Within DFT-r2SCAN, Ir2In3 [P-3m1] (remark: without LO-TO splitting) is found to have a maximum zone-center phonon frequency (no LO-TO splitting) of 195 cm-1.

ordered Mg₀.₅Cd₀.₅Te [Pmn2₁] was studied in DFT-PBEsol, where its ε_∞ (isotropic average) equals 6.863 and its orientationally averaged refractive index in the long-wavelength limit equals 2.620.

Within r²SCAN+rVV10, V2Ni3 [I4/mmm] (on the lattice of V2Pd3) is found to have an electronic density of states near the Fermi level (within about 0.2 eV) of 1.251 states/eV per atom.

VSn [P6/mmm] was studied in WC (remark: doubtful: it includes the strain energy of another functional's geometry), where its formation energy from the elements equals -0.08 eV/atom.

alpha-elemental tantalum was studied in AM05, where its atomic volume equals 17.6 Å3/atom. Measurements on it find a volume of 18.06 Å³/atom (diffraction).

Ca₃Sn₂PbS₆ [C2/m] was studied in evGW0@r²SCAN (remark: doubtful: the gap is so narrow that the bands may be crossed or inverted), where its calculated minimum direct band gap equals 0.139 eV.

RbAg₂AuS₂ [C2/m] (biaxial ε_∥ = -1.6%, (010) plane) was studied in DFT-HSE06, where its calculated minimum direct band gap equals 2.926 eV.

Within r²SCAN-L, TiW₂Pt₂Al₃ [P4mm] is found to have an electronic density of states near the Fermi level (within about 0.2 eV) of 0.464 states/eV per atom.

NiCu₂Al [P4/mmm] (in the unit cell of TiCu₂Al) was studied in DFT-r2SCAN, where its average nearest-neighbour interatomic distance equals 2.627 Å and its mean bond length between the Ni site and its 12 nearest neighbours equals 2.698 Å.

Within DFT-r2SCAN, BaSrZn₂SiGe [P3m1] is found to have a formation energy from the elements of -0.55 eV/atom.

LaNiO2 [P4/mmm] (-3% biaxial strain in the (100) plane) was studied in WC, where its softest optical mode frequency at q = 0 (negative if unstable) equals 102.9 cm-1.

Within DFT-PBEsol, HgInSe [P6̄m2] (remark: without LO-TO splitting) is found to have a maximum zone-center phonon frequency (no LO-TO splitting) of 211 cm-1.

Within DFT-PBEsol, Ba₂OBrI [C2/m] is found to have a G_Hill of 3.87 GPa, an aggregate Young's modulus Y (VRH) of 10.71 GPa, a Poisson's ratio (Voigt–Reuss–Hill average) of 0.382, a polycrystalline longitudinal sound velocity of 2.139 km s⁻¹ and an isotropic aggregate V_S of 0.934 km s⁻¹.

Hf₂ZrGeO₈ [I4̄] was studied in DFT-PBEsol (remark: without LO-TO splitting), where its maximum zone-center phonon frequency (no LO-TO splitting) equals 740 cm-1.

Within DFT-PBEsol, Ga₃ScO₆ [R3̄] is found to have a softest optical mode frequency at q = 0 (negative if unstable) of 77.87 cm-1, an ε_∞ (isotropic average) of 4.660, an orientationally averaged refractive index in the long-wavelength limit of 2.159 and a refractive index difference n_e − n_o of -0.033.

Rb₂PdF₃I [Amm2] was studied in DFT-PBEsol, where its effective mass of electrons equals 0.99 m₀.